Computed values

AM05 gives Na<sub>2</sub>CdGeTe<sub>2</sub>Se<sub>2</sub> in No. 5 (remark: doubtful: it includes the strain energy of another functional's geometry) an enthalpy of formation of -0.53 eV per atom.

DFT (PBEsol) gives MgBePb2As4 in I-4 (remark: without LO-TO splitting) a maximum zone-center phonon frequency (no LO-TO splitting) of 506 1/cm.

DFT (PBEsol) predicts that LaLiAuAg in No. 160 has a bulk resistivity at room temperature of 146.9 μΩ·cm.

optB88-vdW gives NaLiCu2S2 in Imm2 an electron effective mass of 0.12 m₀.

rVV10 predicts that BCl in No. 137 (at p = 0.5 GPa) (remark: without LO-TO splitting) has a maximum zone-center phonon frequency (no LO-TO splitting) of 1344 1/cm. In the lab, BCl (P42/nmc) at ambient pressure shows a highest zone-centre phonon of 1302 cm⁻¹ (Raman and infrared spectroscopy).

MACE-MPA-0 (machine-learned potential) predicts that Sn<sub>2</sub>PbSi in No. 122 (+1% uniaxial deformation along [110]) (remark: without LO-TO splitting) has a maximum zone-center phonon frequency (no LO-TO splitting) of 245 1/cm.

DFT (r2SCAN) predicts that LaAuGa<sub>3</sub> in No. 107 has a phonon-induced electrical resistivity parallel to the basal plane at 300 K of 20.98 μΩ·cm, a c-axis electron-phonon resistivity at 300 K of 24.50 μΩ·cm, an electron-phonon mass enhancement parameter λ of 0.353 and a 300 K electron mean free path of 10.77 nm.

hybrid DFT (HSE06) gives Ni<sub>7</sub>Cu in No. 225 a net magnetic moment μ of 0.67 μB/atom.

DFT (r2SCAN) gives Ti3VCr2N6 in C2/m a volume per atom of 9.2 A^3/atom.

PET-OMAD-S (machine-learned potential) predicts that Pb2Ge7Si in Imm2 has an enthalpy of formation of 0.16 eV per atom.

HSE06+BSE predicts that MgZn2F6 in P-31m (at 12 GPa) has a lowest direct exciton binding energy of 1.573 eV, an optical gap (lowest bright exciton) of 6.583 eV and a n at 589 nm including e–h interaction of 1.532.

HISS gives Hf2O in P-3m1 a calculated band gap E<sub>g</sub> of 0.00 eV.